Ca$_{2}$Ti$_{3}$O$_{8}$ (space group C2/m, #12) was studied in GW (G0W0@r2SCAN), where its calculated band gap equals 4.89 eV.
BiTiNbO$_{6}$ (space group Pna2$_{1}$, #33) was studied in HSE06, where its calculated band gap equals 3.73 eV.
Ca3MoO6 (space group R3) was studied in r2SCAN+rVV10, where its calculated band gap equals 3.06 eV.
Within r2SCAN, Fe$_{6}$GeSi (space group P4/mmm, #123) is found to have a calculated band gap of 0.00 eV.
Within HSE06, Ti$_{2}$SnO$_{6}$ (space group P4$_{2}$/mnm, #136) is found to have a calculated band gap of 3.28 eV.
Within HSE06, ZnAu$_{2}$SiO$_{4}$ (space group Pc, #7) is found to have a calculated band gap of 2.80 eV.
Ca4Zr3TiO12 (space group P-1) was studied in HSE06, where its calculated band gap equals 4.62 eV.
Within r2SCAN+rVV10, ThSc3P4 (space group Cmmm) is found to have a calculated band gap of 0.00 eV.
magnesium niobate (MgNb$_{2}$O$_{6}$) (space group P2$_{1}$/c, #14) was studied in HSE06, where its calculated band gap equals 4.21 eV. Measurements on MgNb2O6 (Pbcn) find an optical gap of 4.2 eV (single crystal, 15 K, optical absorption edge).
CaAg$_{6}$Si$_{2}$ (space group P4/mmm, #123) was studied in PBEsol, where its calculated band gap equals 0.00 eV.
Bi$_{16}$SiO$_{19}$(SO$_{3}$)$_{7}$ (space group P1, #1) was studied in G0W0 with spin-orbit coupling, where its calculated band gap equals 3.56 eV.
calcium orthotellurate (Ca$_{3}$TeO$_{6}$) (space group R$\bar{3}$, #148) was studied in HSE06, where its calculated band gap equals 5.04 eV.
Within r2SCAN, TmZr$_{5}$ (space group P$\bar{6}$2m, #189) (remark: 4f levels left out) is found to have a calculated band gap of 0.00 eV.
Within r2SCAN, InGa7(BF4)8 (space group I-42m) is found to have a calculated band gap of 4.69 eV.
Within r2SCANh, Cu$_{18}$MgSc$_{17}$O$_{36}$ (space group P$\bar{3}$m1, #164) is found to have a calculated band gap of 0.00 eV.
Within HSE06, Bi2MgO4 (space group C2/m) is found to have a calculated band gap of 3.18 eV.
Zn$_{2}$AuAlS$_{4}$ (space group I$\bar{4}$2m, #121) was studied in r2SCAN, where its calculated band gap equals 1.92 eV.
NaBiO$_{2}$ (space group C2/c, #15) was studied in HSE06, where its calculated band gap equals 2.19 eV.
In3PTe3 (space group Pmn21) (start: HSE06) was studied in GW (G0W0@HSE06), where its calculated band gap equals 0.90 eV.
Within HSE06, Li$_{5}$BiO$_{5}$ (space group C2/m, #12) is found to have a calculated band gap of 3.02 eV.
Sr$_{8}$Ca$_{15}$MnSb$_{16}$ (space group Cm, #8) was studied in HSEsol, where its calculated band gap equals 1.55 eV.
Within r2SCANh, anti-bixbyite zinc nitride is found to have a calculated band gap of 0.77 eV. In experiments on Zn3N2 (Ia-3), the optical gap is 1.52 eV (film, direct transition assumed, optical absorption).
Within r2SCANh, Ag2BeGeS4 (space group I-4) is found to have a calculated band gap of 2.68 eV.
TcGa31Sb8As24 (space group R3m) was studied in r2SCANh, where its calculated band gap equals 0.95 eV.
U$_{2}$TcN$_{2}$ (space group I4/mmm, #139) was studied in r2SCAN, where its calculated band gap equals 0.00 eV.
Within r2SCAN, GdCu$_{3}$Al$_{2}$ (space group Cmmm, #65) is found to have a calculated band gap of 0.00 eV.
Within r2SCAN, lead thiosilicate (Pb$_{2}$SiS$_{4}$) (space group P2$_{1}$/c, #14) is found to have a calculated band gap of 2.53 eV.
SrAs$_{2}$S$_{4}$ (space group P1, #1) was studied in HSE06, where its calculated band gap equals 2.15 eV.
RbCu$_{3}$S$_{2}$ (space group C2/m, #12) was studied in DD-r2SCANH with spin-orbit coupling, where its calculated band gap equals 1.73 eV.
Within rev-vdW-DF2, YInSe3 (space group R3m) is found to have a calculated band gap of 0.67 eV.
Bi2AsS2 (space group C2/m) was studied in vdW-DF3-opt2, where its calculated band gap equals 0.18 eV.
Li3V5O10 (space group P-1) was studied in r2SCAN+U, where its calculated band gap equals 1.02 eV.